Compound & Space group & System & experiment & Theory & Remark & Result \\
\hline
Y2Te3 & Fddd & - & - & DFT (PBEsol) & - & average volume per atom 33.4 Å³ per atom \\
tetragonal cadmium gallate & P$\bar{4}$2m, no. 111 & +1.2% equibiaxial strain in (001) & unstrained CdGa2O4 (Fd-3m): band gap = 3.5 eV (powder, diffuse reflectance) & r²SCAN0 & - & calculated minimum direct band gap 4.127 eV \\
rhombohedral InYSe$_3$ & R3m, no. 160 & - & - & r²SCAN+D3(BJ) & - & electron effective mass m* 0.19 m₀ \\
tetragonal Al$_5$AuZr & P4/mmm, no. 123 & - & - & DFT (PBEsol) & - & minimum optical phonon frequency ω$_{min}$ at the Γ point (imaginary modes negative) 92.66 cm-1; 300 K lattice-scattering resistivity in the basal plane 41.97 μΩ cm; 300 K lattice-scattering resistivity along c 41.44 μΩ cm; EPC constant λ 0.742; electronic mean free path at T = 300 K 4.517 nm \\
tetragonal NiCoZrSi$_2$ & I$\bar{4}$m2, no. 119 & +1% uniaxial strain parallel to [001] & - & r2SCAN meta-GGA & - & total magnetic moment per atom 0.26 μB per atom \\
monoclinic hafnia & P2$_1$/c, no. 14 & -2.4% uniaxial strain parallel to [100] & unstrained HfO2 (monoclinic, P21/c): band gap = 5.7 eV & PBE0 & - & calculated band gap 6.50 eV \\
tetragonal In$_2$Al$_2$AsBi$_3$ & P$\bar{4}$m2, no. 115 & - & - & r2SCAN meta-GGA & without LO-TO splitting & ω$_{max}$(Γ) 303 cm-1 \\
hexagonal ordered W$_{0.25}$Mo$_{0.75}$Se$_2$ & P$\bar{6}$m2, no. 187 & +1.5% uniaxial strain parallel to [11$\bar{2}$0] & - & GFN1-xTB (tight binding) & doubtful: it relaxed to a cell whose proportions differ from the given one's by over 8% & average volume per atom 20.0 Å³ per atom \\
baddeleyite-type TaNO & - & -1% equibiaxial strain in (001) & - & r2SCAN meta-GGA & - & ε(0) 24.4 \\
ZnGa4P4S & R3m & - & - & DFT-LDA & - & calculated band gap 1.38 eV \\
orthorhombic barium trisulfide & Aea2, no. 41 & -1.2% uniaxial strain parallel to [010] & - & r2SCAN meta-GGA & - & minimum optical phonon frequency ω$_{min}$ at the Γ point (imaginary modes negative) 42.73 cm-1; relative permittivity ε$_r$ (electronic contribution, averaged over directions) 4.531; zero-frequency electronic refractive index (directional average) 2.128 \\
tetragonal AlNi$_2$Ta & P4/mmm, no. 123 & - & - & r2SCAN meta-GGA & - & E$_f$ -0.43 eV per atom \\
WMoAgAl$_9$ & P312, trigonal & - & - & PBEsol+DMFT & - & maximum long-time d-shell magnetic moment in the paramagnetic phase 0.408 μ_B; largest instantaneous d-electron local moment 1.799 μ_B; quasiparticle mass renormalization 1.144 \\
Ba2La2Ag2SeS5 & Cm & on the lattice of Sr2La2Ag2SeS5 & - & DFT (PBEsol) & doubtful & relative permittivity ε$_r$ (electronic contribution, averaged over directions) 7.437; zero-frequency electronic refractive index (directional average) 2.727 \\
Rh2Ni3 & I4/mmm & - & - & r2SCAN meta-GGA & - & lattice parameter a 2.599 Å; unit-cell parameter c 17.90 Å; mass per unit volume 10.49 g/cm^3; mean nearest-neighbour (NN) spacing 2.542 Å \\
tetragonal CuAuCa$_4$ & I422, no. 97 & - & - & r2SCAN meta-GGA & - & mass per unit volume 4.012 g/cm^3; mean nearest-neighbour (NN) spacing 3.131 Å; lattice parameter a 7.237 Å; unit-cell parameter c 6.652 Å; avg. NN distance at the Ca site (15 neighbors) 3.695 Å \\
Hg2Cd3S2Te3 & Imm2 & - & - & PET-MAD-S 1.6 (machine-learned potential) & - & E$_f$ -0.47 eV per atom \\
tetragonal SnTiO$_4$ & I$\bar{4}$m2, no. 119 & +3% equibiaxial strain in (001) & - & DFT (PBEsol) & - & calculated minimum direct band gap 2.561 eV \\
monoclinic Pb$_4$MgTe$_2$S$_2$Se & C2/m, no. 12 & - & - & DFT (PBEsol) & - & incompressibility 50 GPa \\
Ti2SiAsTe2 & P-4m2 & - & - & DFT-LDA & - & minimum optical phonon frequency ω$_{min}$ at the Γ point (imaginary modes negative) 72.90 cm-1 \\
tetragonal AlNaTe$_2$ & I$\bar{4}$2d, no. 122 & - & - & PET-MAD-S 1.6 (machine-learned potential) & - & G$_{VRH}$ 7.95 GPa; E$_{VRH}$ 21.46 GPa; elastic constant C$_{11}$ 48.52 GPa; elastic constant C$_{12}$ 21.19 GPa; elastic constant C$_{13}$ 22.03 GPa; elastic constant C$_{33}$ 20.30 GPa \\
In4TeSe2S & Pm & - & - & HSE06+D3(BJ) & - & minimum optical phonon frequency ω$_{min}$ at the Γ point (imaginary modes negative) 40.13 cm-1 \\
trigonal In$_2$Au$_3$Mg & P$\bar{3}$m1, no. 164 & - & - & HSE06 hybrid DFT & - & calculated band gap 0.00 eV \\
trigonal Zn$_5$CdSe$_2$Te$_4$ & P3m1, no. 156 & - & - & DFT (PBEsol) & - & hole effective mass (harmonic mean over directions) 0.203 m₀; G$_{VRH}$ 22.19 GPa; E$_{VRH}$ 58.28 GPa; elastic constant C$_{11}$ 82.96 GPa; elastic constant C$_{12}$ 39.23 GPa \\
tetragonal CuIr$_2$Hf & I4/mmm, no. 139 & - & - & PET-OMat-S (machine-learned potential) & - & G$_{VRH}$ 67.10 GPa; E$_{VRH}$ 181.9 GPa; elastic constant C$_{11}$ 261.1 GPa; elastic constant C$_{12}$ 167.6 GPa; elastic constant C$_{13}$ 194.3 GPa; elastic constant C$_{33}$ 260.1 GPa \\
hexagonal YP$_2$ & P6/mmm, no. 191 & - & - & RPA@r²SCAN & doubtful: it includes the strain energy of another functional's geometry & E$_f$ -0.74 eV per atom \\
rhombohedral Al$_6$Si$_5$ & R$\bar{3}$c, no. 167 & -2.4% equibiaxial strain in (0001) & - & HSE06 hybrid DFT & - & lattice parameter a 11.01 Å; unit-cell parameter c 11.62 Å; mass per unit volume 2.468 g/cm^3; mean nearest-neighbour (NN) spacing 2.433 Å; shortest Si–neighbor distance in the first coordination shell 2.363 Å; longest Si bond length in the first coordination shell 2.574 Å \\
CdZnS2 & P3m1 & +1% biaxial strain in the (0001) plane & - & MACE-MPA-0 (machine-learned potential) & - & energy difference ΔE with respect to the unstrained lattice 1.490 meV per atom; avg. in-plane stress (+ = tension) 1.018 GPa \\
KAgSe & P4/nmm & +3.6% shear strain between [001] and [110] & - & PET-OMAD-S (machine-learned potential) & - & minimum optical phonon frequency ω$_{min}$ at the Γ point (imaginary modes negative) 46.29 cm-1 \\
tetragonal indium antimonide & P4$_2$/mnm, no. 136 & - & InSb (sphalerite, F-43m): band gap = 0.17 eV (300 K, direct) & HSE06 hybrid DFT & - & calculated minimum direct band gap 0.317 eV \\
hexagonal zirconium monoxide & P$\bar{6}$2m, no. 189 & - & ZrO (Fm-3m): volume = 12.33 Å³/atom (diffraction) & DFT (PBEsol) & - & average volume per atom 12.6 Å³ per atom \\
gamma-gallium selenide & - & - & GaSe (P63/mmc): volume = 24.24 Å³/atom (diffraction) & r²SCAN+rVV10 & - & average volume per atom 24.6 Å³ per atom \\